Calculated properties

According to MACE-MPA-0+D3(BJ) (machine-learned potential), MgSnO$_3$ (P2$_1$/m) (biaxially strained by +3% in the (001) plane, cell otherwise fixed) (remark: without LO-TO splitting) has a highest phonon wavenumber at q = 0 (without LO–TO splitting) of 663 cm^-1.
According to optB88-vdW, CoGe$_2$ (Fm$\bar{3}$m) (remark: without LO-TO splitting) has a highest phonon wavenumber at q = 0 (without LO–TO splitting) of 201 cm^-1.
According to PBEsol, GaAl$_2$N$_3$ (Immm) (-0.8% uniaxial deformation along [010]) (remark: without LO-TO splitting) has a highest phonon wavenumber at q = 0 (without LO–TO splitting) of 643 cm^-1.
According to PBEsol, 3C-AlN (-1.5% uniaxial deformation along [111]) (remark: without LO-TO splitting) has a highest phonon wavenumber at q = 0 (without LO–TO splitting) of 668 cm^-1. In the lab, AlN (F-43m) shows a highest zone-centre phonon of 646 cm⁻¹ (film, infrared spectroscopic ellipsometry).
At the r2SCAN level, VNi6Cd (P4/mmm) (remark: without LO-TO splitting) shows a highest phonon wavenumber at q = 0 (without LO–TO splitting) of 293 cm^-1.
At the MACE-MPA-0 (machine-learned potential) level, CuAgIn2Se2Te2 (P1) (+0.75% shear strain between [010] and [100]) (remark: without LO-TO splitting) shows a highest phonon wavenumber at q = 0 (without LO–TO splitting) of 184 cm^-1.
At the HISS level, Ba$_2$IrZnN (P4/mmm) (+1% uniaxial deformation along [110]) (remark: without LO-TO splitting) shows a highest phonon wavenumber at q = 0 (without LO–TO splitting) of 814 cm^-1.
At the PBEsol level, Pt$_2$PdAl (Fmmm) (remark: without LO-TO splitting) shows a highest phonon wavenumber at q = 0 (without LO–TO splitting) of 312 cm^-1.
According to SevenNet-l3i5+D3(BJ) (machine-learned potential), AgAuS (P21/m) (remark: without LO-TO splitting) has a highest phonon wavenumber at q = 0 (without LO–TO splitting) of 319 cm^-1.
According to HSE12, Sc2PN (P4/mmm) (at 4.5 GPa) (remark: without LO-TO splitting) has a highest phonon wavenumber at q = 0 (without LO–TO splitting) of 476 cm^-1.
At the HSE06 level, CoBiTe (Pmn2$_1$) (remark: without LO-TO splitting) shows a highest phonon wavenumber at q = 0 (without LO–TO splitting) of 260 cm^-1.
According to HSE06, inverse perovskite La$_3$InO (+1.5% uniaxial deformation along [110]) (remark: without LO-TO splitting) has a highest phonon wavenumber at q = 0 (without LO–TO splitting) of 340 cm^-1.
At the PET-OMAD-S (machine-learned potential) level, Ga3Al2BAs6 (P3m1) (remark: without LO-TO splitting) shows a highest phonon wavenumber at q = 0 (without LO–TO splitting) of 620 cm^-1.
At the r2SCAN level, InGa$_5$Sb$_6$ (P3m1) (remark: without LO-TO splitting) shows a highest phonon wavenumber at q = 0 (without LO–TO splitting) of 221 cm^-1.
According to BEEF-vdW, In3AlAs2Sb2 (Cmm2) (remark: without LO-TO splitting) has a highest phonon wavenumber at q = 0 (without LO–TO splitting) of 290 cm^-1.
According to PBEsol, trirutile ZnTa$_2$O$_6$ (under uniaxial strain of +3% in the [001] direction, other dimensions fixed) (remark: without LO-TO splitting) has a highest phonon wavenumber at q = 0 (without LO–TO splitting) of 854 cm^-1.
At the PBE0 level, CsCl2 (C2/m) (on the lattice of CsBr2) (remark: without LO-TO splitting) shows a highest phonon wavenumber at q = 0 (without LO–TO splitting) of 470 cm^-1.
At the rVV10 level, H$_4$SnNCl$_3$ (R3) (at 3 gigapascals) (remark: without LO-TO splitting) shows a highest phonon wavenumber at q = 0 (without LO–TO splitting) of 3297 cm^-1.
At the r2SCAN level, Cd$_2$ScPd$_2$ (C2/m) (remark: without LO-TO splitting) shows a highest phonon wavenumber at q = 0 (without LO–TO splitting) of 217 cm^-1.
At the PBEsol level, SrCu$_4$In (F$\bar{4}$3m) (remark: without LO-TO splitting) shows a highest phonon wavenumber at q = 0 (without LO–TO splitting) of 222 cm^-1.
At the HSE06 level, Na2TaBiO6 (R3) (remark: without LO-TO splitting) shows a highest phonon wavenumber at q = 0 (without LO–TO splitting) of 860 cm^-1.
According to r2SCAN, BeZn$_3$Te$_4$ (P3m1) (remark: without LO-TO splitting) has a highest phonon wavenumber at q = 0 (without LO–TO splitting) of 457 cm^-1.
According to PBEsol, ordered AlP$_{0.5}$Sb$_{0.5}$ (R3m) (at 2 gigapascals) (remark: without LO-TO splitting) has a highest phonon wavenumber at q = 0 (without LO–TO splitting) of 428 cm^-1.
At the HSE03 level, Y$_3$Co$_2$Ga (P4/mmm) (remark: without LO-TO splitting) shows a highest phonon wavenumber at q = 0 (without LO–TO splitting) of 181 cm^-1.